Within DFT (r2SCAN), cubic MgNaF₃ is found to have a volume of 12 Å³/atom. When MgNaF3 (Pnma) is measured, the volume is 11.16 Å³/atom (75 K, diffraction). orthorhombic HfNiS₂ (space group Pnma, #62) was studied in DFT (r2SCAN), where its volume equals 17 Å³/atom. rhombohedral Ir₂ScLu₂ (space group R-3, #148) was studied in DFT (r2SCAN), where its volume equals 21 Å³/atom. PdBi2 (space group Pa-3) was studied in DFT (r2SCAN), where its volume equals 26 Å³/atom. Experimentally, PdBi2 (I4/mmm) has a volume of 24.46 Å³/atom (diffraction). tetragonal PtHf₃C (space group P4/mmm, #123) was studied in DFT (r2SCAN), where its volume equals 17 Å³/atom. triclinic MoNaS₂ (space group P-1, #2) was studied in DFT (r2SCAN), where its volume equals 17 Å³/atom. Within hybrid DFT (HSE06), monoclinic TiHf₂O₆ (space group P2₁/c, #14) is found to have a volume of 11 Å³/atom. Within r²SCANh, BaBiO2F (space group Pmma) is found to have a volume of 21 Å³/atom. rhombohedral LuTlO₂ (space group R-3m, #166) was studied in HSE06+D3, where its volume equals 16 Å³/atom. RbZn4GaAs4 (space group I-4m2) was studied in DFT (r2SCAN), where its volume equals 23 Å³/atom. Within r²SCAN+rVV10, hexagonal ScKTe₂ (space group P6₃/mmc, #194) is found to have a volume of 32 Å³/atom. Within DFT (r2SCAN), orthorhombic CuRbF₄ (space group Immm, #71) is found to have a volume of 17 Å³/atom. Within DFT (r2SCAN), NaTlPb2 (space group P4/mmm) is found to have a volume of 29 Å³/atom. Within DFT (r2SCAN), tetragonal Ga₅Cu₂Hf (space group I4/mmm, #139) is found to have a volume of 15 Å³/atom. cubic VLi₃O₄ (space group P-43m, #215) was studied in r²SCAN+U, where its volume equals 10 Å³/atom. As measured, VLi3O4 (Pmn21) has a volume of 10.65 Å³/atom (diffraction). Within r²SCAN+D4, trigonal TiCuSbTe₂ (space group P-3m1, #164) is found to have a volume of 25 Å³/atom.